Calculated properties

Formula  Space group  System  measured  Functional  Remark  Result
Ni4Sn3Sb  C2/m  -  -  optPBE-vdW  doubtful: it includes the strain energy of another functional's geometry  formation energy -0.23 eV/atom
Cd3 S2 Te1  Cc, #9  -  -  DFT-HSE06  -  volume 28.5 Å³/atom
ordered SnS₀.₂Te₀.₈  Imm2, #44  at 6 GPa  -  DFT-HSE06  -  calculated band gap 0.00 eV
Ba3 Fe2 O9 Sc1  P3̄m1, #164  -  -  DFT-r2SCAN  -  density of states within about 0.4 eV of the Fermi level 0.212 states/eV per atom; spin polarisation near the Fermi level 39.74 %; largest spin moment on one atom 3.074 μB
Co2 Ge4 Ir1 Ni1  Pm, #6  -  -  DFT (LDA)  -  density of states within about 0.2 eV of the Fermi level 0.468 states/eV per atom
gamma′-TaCo₃  -  +3% [111] uniaxial strain  unstrained TaCo3 (Pm-3m): volume 12.36 Å³/atom (diffraction)  DFT-PBEsol  -  volume 11.7 Å³/atom
Au1 Cu1 Fe2 O4  P6̄m2, #187  biaxial ε∥ = +2.4%, (0001) plane  -  DFT-r2SCAN  -  strain normal to the (0001) plane -1.275 %
ordered Ta₀.₅Nb₀.₅ZrSe₃Te  P3m1, #156  -  -  r2SCAN+rVV10  -  density 6.558 g/cm³; mean distance to the nearest neighbour 2.678 Å; lattice constant a 3.688 Å; lattice constant c 50.97 Å; mean distance from the Zr site to its 6 nearest neighbours 2.674 Å
Br1 N3 O3 Ru1  P6₃mc, #186  -  -  LAK  doubtful: it includes the strain energy of another functional's geometry  formation energy -0.16 eV/atom
Fe1 Ni2 Pt3  Cmmm, #65  -  -  EAM (force field)  -  bulk modulus 212 GPa
Co1 Li7  Fm3̄m, #225  -  -  DFT-HSE06  not the ground state; doubtful  formation energy 0.05 eV/atom
B1 Ga1 V4  P4/mcc, #124  -  -  PET-OMAD-S (machine-learned potential)  -  elastic constant C44 143.9 GPa; Poisson's ratio (Hill average) 0.262; longitudinal speed of sound in a polycrystal 7.085 km/s; transverse speed of sound in a polycrystal 4.025 km/s; elastic Debye temperature 582.8 K